Computed values

We ran PBE on TiSiC2 in P63mc and found that its CBM effective mass is 0.36 m_e.

When SnO2 in P6222 is calculated with PET-MAD-S 1.6 (machine-learned potential), the V/N is 22.5 Å^3/atom. As measured, SnO2 (P42/mnm) has a volume of 11.91 Å³/atom (diffraction).

We ran GFN1-xTB (tight binding) on NbW2MoS8 in P3m1 and found that its density of electronic states g(E) within roughly 0.4 eV on either side of the Fermi level is 0.255 states/eV per atom, its shear modulus (VRH average) is 21.97 GPa, its isotropic Young's modulus in the Voigt–Reuss–Hill (VRH) scheme is 58.57 GPa, its elastic stiffness constant C11 is 166.9 GPa, its elastic stiffness constant C12 is 40.07 GPa and its elastic stiffness constant C13 is 13.92 GPa.

We ran MS2 on Zn2SiGeAs4 in Pc and found that its hole conductivity effective mass (directional harmonic mean) is 0.187 m_e.

When Sc3GaAs4 in P3m1 is calculated with PBEsol, the V/N is 24.3 Å^3/atom.

We ran rSCAN on YGa4BN6 in P3m1 and found that its hole conductivity effective mass (directional harmonic mean) is 1.128 m_e.

When Ru2Rh in C2/c (-1.2% axial strain in the [001] direction) is calculated with r²SCAN, the V/N is 13.5 Å^3/atom.

We ran SevenNet-l3i5 (machine-learned potential) on a nanosheet of InSe (remark: without LO-TO splitting) and found that its top zone-centre optical mode is 204 cm-1.